[r2SCAN+U] Li3CoCr3O8 [R-3m] (remark: the magnetic order is undecided): maximum magnetic moment on an individual atom = 2.40 Bohr magnetons, μ_0M_s = 0.00 T
[r2SCAN+rVV10] cubic MoCl3 (molybdenum trichloride) [Pm-3m]: maximum magnetic moment on an individual atom = 1.91 Bohr magnetons, μ_0M_s = 0.00 T, energy advantage of parallel spin alignment over the best alternative arrangement = -241 meV per magnetic atom
[r2SCAN+rVV10] monoclinic RuCl2F2 [P21/c]: maximum magnetic moment on an individual atom = 1.01 Bohr magnetons, μ_0M_s = 0.00 T, energy advantage of parallel spin alignment over the best alternative arrangement = -7 meV per magnetic atom
[r2SCAN+U] monoclinic CoThI5Br [C2/m]: maximum magnetic moment on an individual atom = 2.60 Bohr magnetons, μ_0M_s = 0.00 T, energy advantage of parallel spin alignment over the best alternative arrangement = -2 meV per magnetic atom
[PBE+U] tetragonal Li4FeCr3O8 [P-4m2]: maximum magnetic moment on an individual atom = 3.84 Bohr magnetons, μ_0M_s = 0.00 T, energy advantage of parallel spin alignment over the best alternative arrangement = -94 meV per magnetic atom
[DFT-r2SCAN] orthorhombic TlMnRhSe3 [Cmcm]: maximum magnetic moment on an individual atom = 3.89 Bohr magnetons, μ_0M_s = 0.00 T, energy advantage of parallel spin alignment over the best alternative arrangement = -99 meV per magnetic atom
[DFT-r2SCAN] rhombohedral La2Fe5Ni12 [R-3m]: maximum magnetic moment on an individual atom = 2.94 Bohr magnetons, μ_0M_s = 0.93 T, magnitude of the spin polarisation P at the Fermi energy = 52 %, energy advantage of parallel spin alignment over the best alternative arrangement = 59 meV per magnetic atom
[DFT-r2SCAN] hexagonal Lu5Bi3 [P63/mcm]: maximum magnetic moment on an individual atom = 0.19 Bohr magnetons, μ_0M_s = 0.05 T, magnitude of the spin polarisation P at the Fermi energy = 2 %, energy advantage of parallel spin alignment over the best alternative arrangement = 2 meV per magnetic atom
[DFT-r2SCAN] monoclinic CoOsO2Cl4 [C2/m] (remark: the magnetic order is undecided): maximum magnetic moment on an individual atom = 2.50 Bohr magnetons, μ_0M_s = 0.17 T, energy advantage of parallel spin alignment over the best alternative arrangement = 0.0 meV per magnetic atom
[r2SCAN+U+rVV10] cubic MnF2 (manganese(II) fluoride) [Fm-3m]: maximum magnetic moment on an individual atom = 4.39 Bohr magnetons, μ_0M_s = 0.00 T, energy advantage of parallel spin alignment over the best alternative arrangement = -7 meV per magnetic atom; vs lab value: MnF2 (rutile, P42/mnm): ordered moment = 5 μB (for Mn)
[DFT-r2SCAN] Na2FeS2 [Ibam]: maximum magnetic moment on an individual atom = 3.28 Bohr magnetons, μ_0M_s = 0.00 T, energy advantage of parallel spin alignment over the best alternative arrangement = -8 meV per magnetic atom
[r2SCAN+U] tetragonal BeMnF4 [I41/a]: maximum magnetic moment on an individual atom = 4.37 Bohr magnetons, μ_0M_s = 0.99 T, energy advantage of parallel spin alignment over the best alternative arrangement = 0.0 meV per magnetic atom
[DFT-PBE] rhombohedral ThUN2 [R-3m]: maximum magnetic moment on an individual atom = 1.11 Bohr magnetons, μ_0M_s = 0.00 T, magnitude of the spin polarisation P at the Fermi energy = 0.0 %, energy advantage of parallel spin alignment over the best alternative arrangement = -3 meV per magnetic atom
[DFT-r2SCAN] UNiSb2 [P4/nmm]: maximum magnetic moment on an individual atom = 2.40 Bohr magnetons, μ_0M_s = 0.00 T, magnitude of the spin polarisation P at the Fermi energy = 0.0 %, energy advantage of parallel spin alignment over the best alternative arrangement = -42 meV per magnetic atom
[r2SCAN+U+rVV10] monoclinic Mn3F8 [C2/m]: maximum magnetic moment on an individual atom = 4.13 Bohr magnetons, μ_0M_s = 0.00 T, energy advantage of parallel spin alignment over the best alternative arrangement = -8 meV per magnetic atom
[r2SCAN+rVV10] orthorhombic FeC2N4H2 [Pnnm]: maximum magnetic moment on an individual atom = 3.34 Bohr magnetons, μ_0M_s = 0.00 T
[DFT-r2SCAN] hexagonal Co6NiRh [P-6m2]: maximum magnetic moment on an individual atom = 1.98 Bohr magnetons, μ_0M_s = 1.61 T, magnitude of the spin polarisation P at the Fermi energy = 68 %, energy advantage of parallel spin alignment over the best alternative arrangement = 134 meV per magnetic atom
[DFT-r2SCAN] VSb2 [I4/mcm]: maximum magnetic moment on an individual atom = 2.14 Bohr magnetons, μ_0M_s = 0.00 T, magnitude of the spin polarisation P at the Fermi energy = 0.0 %, energy advantage of parallel spin alignment over the best alternative arrangement = -67.9 meV per magnetic atom
[DFT-r2SCAN] monoclinic Ni8Rh3Pd2H5 [C2/m]: maximum magnetic moment on an individual atom = 0.90 Bohr magnetons, μ_0M_s = 0.53 T, magnitude of the spin polarisation P at the Fermi energy = 70 %, energy advantage of parallel spin alignment over the best alternative arrangement = 15 meV per magnetic atom
[DFT-PBE] triclinic NiMn2O5 [P-1]: maximum magnetic moment on an individual atom = 2.35 Bohr magnetons, μ_0M_s = 0.59 T, energy advantage of parallel spin alignment over the best alternative arrangement = -126 meV per magnetic atom
[r2SCAN+rVV10] rhombohedral Cd2Mn3Te5 [R3m] (remark: the magnetic order is undecided): maximum magnetic moment on an individual atom = 4.43 Bohr magnetons, μ_0M_s = 0.00 T, magnitude of the spin polarisation P at the Fermi energy = 0.0 %, energy advantage of parallel spin alignment over the best alternative arrangement = -95 meV per magnetic atom
[r2SCAN+rVV10] tetragonal Heusler Rh2CoSb: maximum magnetic moment on an individual atom = 1.96 Bohr magnetons, μ_0M_s = 0.44 T, magnitude of the spin polarisation P at the Fermi energy = 7 %, energy advantage of parallel spin alignment over the best alternative arrangement = 113 meV per magnetic atom; vs lab value: ordered moment = 2.24 μB (tetragonal D022 Heusler, single crystal, for Co, 10 K, single-crystal neutron diffraction), saturation moment per atom = 0.65 μB (tetragonal D0_22 Heusler, single crystal, 2 K, magnetometry)
[DFT-PBE] trigonal MnO2 (manganese dioxide) [P-3m1]: maximum magnetic moment on an individual atom = 2.26 Bohr magnetons, μ_0M_s = 0.00 T, energy advantage of parallel spin alignment over the best alternative arrangement = -63 meV per magnetic atom; vs lab value: MnO2 (P42/mnm): ordered moment = 2.34 μB (for Mn)
[DFT-r2SCAN] MnAuGe [P4/nmm]: maximum magnetic moment on an individual atom = 4.04 Bohr magnetons, μ_0M_s = 0.90 T, magnitude of the spin polarisation P at the Fermi energy = 31 %, energy advantage of parallel spin alignment over the best alternative arrangement = 15.5 meV per magnetic atom
[DFT-HSE06] cubic nickel oxide: maximum magnetic moment on an individual atom = 1.68 Bohr magnetons, μ_0M_s = 0.00 T, energy advantage of parallel spin alignment over the best alternative arrangement = -107 meV per magnetic atom; vs lab value: ordered moment = 1.8 μB (rock salt, for Ni, approximate)
[DFT-r2SCAN] monoclinic Na3Mn2O2S2 [C2]: maximum magnetic moment on an individual atom = 3.59 Bohr magnetons, μ_0M_s = 0.00 T, energy advantage of parallel spin alignment over the best alternative arrangement = -89 meV per magnetic atom
[DFT-r2SCAN] Sc3Tl2 [Immm] (remark: the magnetic order is undecided): maximum magnetic moment on an individual atom = 0.28 Bohr magnetons, μ_0M_s = 0.00 T, magnitude of the spin polarisation P at the Fermi energy = 0.0 %, energy advantage of parallel spin alignment over the best alternative arrangement = -2.5 meV per magnetic atom
[r2SCAN+U] monoclinic CaFeMo2O8 [P2]: maximum magnetic moment on an individual atom = 3.44 Bohr magnetons, μ_0M_s = 0.00 T, energy advantage of parallel spin alignment over the best alternative arrangement = -1.2 meV per magnetic atom
[r2SCAN+U] orthorhombic YbCrTeO6 [P21212]: maximum magnetic moment on an individual atom = 2.48 Bohr magnetons, μ_0M_s = 0.00 T, energy advantage of parallel spin alignment over the best alternative arrangement = -6.4 meV per magnetic atom
[r2SCAN+U] KFeGeO4 [Cc]: maximum magnetic moment on an individual atom = 3.80 Bohr magnetons, μ_0M_s = 0.00 T, energy advantage of parallel spin alignment over the best alternative arrangement = -7.8 meV per magnetic atom
[r2SCAN+U] rhombohedral CoFe4GaO8 [R3m]: maximum magnetic moment on an individual atom = 3.97 Bohr magnetons, μ_0M_s = 1.24 T, energy advantage of parallel spin alignment over the best alternative arrangement = -62 meV per magnetic atom
[DFT-PBE] cubic CuRh2O4 [Fd-3m]: maximum magnetic moment on an individual atom = 0.28 Bohr magnetons, μ_0M_s = 0.15 T, magnitude of the spin polarisation P at the Fermi energy = 71 %, energy advantage of parallel spin alignment over the best alternative arrangement = 7 meV per magnetic atom; vs lab value: CuRh2O4 (tetragonally distorted spinel, I41/amd): ordered moment = 0.56 μB (powder, for Cu, 4 K, neutron scattering)